Computed values

With DFT-HSE06, we obtain for LiSe2V [R-3m, no. 166] (at 6 gigapascals) a largest local magnetic moment (spin contribution) of 1.798 μ_B.

With PBE+D3(BJ), we obtain for CrI2 [P2_1, no. 4] (uniaxial [100] strain of -2%) a largest local magnetic moment (spin contribution) of 3.378 μ_B, an E_strained − E_unstrained of 2.466 meV per atom and a σ (uniaxial, tension positive) of -1.198 GPa. Experimentally, unstrained CrI2 (Cmc21) has an ordered moment of 2.95 μB (for Cr, 8 K, time-of-flight neutron powder diffraction).

Calculations on MnO5W [P4/n, no. 85] with DFT-r2SCAN yield a largest local magnetic moment (spin contribution) of 2.880 μ_B.

Calculations on AsMg2Mn2P [Pnma, no. 62] with DFT-PBE yield a largest local magnetic moment (spin contribution) of 2.740 μ_B.

Calculations on Ruddlesden–Popper O7Sr3V2 with PBE+U yield a largest local magnetic moment (spin contribution) of 0.970 μ_B.

Calculations on a 2D sheet of Br2CoS2V (in-plane strain: +0.75%, biaxial) with DFT (LDA) yield a largest local magnetic moment (spin contribution) of 1.536 μ_B, an E_strained − E_unstrained of 0.880 meV per atom and a mean in-plane stress (σ_xx + σ_yy)/2 (negative in compression) of 0.734 N/m.

With DFT-r2SCAN, we obtain for La4Fe3O10 [I4/mmm] a largest local magnetic moment (spin contribution) of 3.970 μ_B.

Calculations on F4O2V3 [Pmn2_1, no. 31] (in the Mn3O2F4 lattice) with RPBE yield a largest local magnetic moment (spin contribution) of 2.255 μ_B.

With PBE+U, we obtain for KCa2V3O10 [P4/mmm] a largest local magnetic moment (spin contribution) of 0.000 μ_B.

Calculations on Al3NNi [Pm-3m, no. 221] (in the Fe3NiN lattice) with DFT-PBEsol yield a largest local magnetic moment (spin contribution) of 0.000 μ_B.

Calculations on Al9Mn8Nb13 [R3m, no. 160] with DFT-PBE yield a largest local magnetic moment (spin contribution) of 0.000 μ_B.

With PBE+U, we obtain for Al3Co5FO9 [Pm, no. 6] a largest local magnetic moment (spin contribution) of 2.740 μ_B.

With PBE+U, we obtain for FeV2O3F6 [C2] a largest local magnetic moment (spin contribution) of 4.400 μ_B.

Calculations on Ba2FeO6Te [Fm-3m, no. 225] with revPBE yield a largest local magnetic moment (spin contribution) of 3.893 μ_B.

Calculations on antifluorite Cl6K2Re [Fm-3m, no. 225] with PBE0@PBE yield a largest local magnetic moment (spin contribution) of 2.174 μ_B. As measured, it has an ordered moment of 2.7 μB (for Re, neutron diffraction).

Calculations on BaMn4O8 [I4/m, no. 87] with PBE+U yield a largest local magnetic moment (spin contribution) of 3.680 μ_B.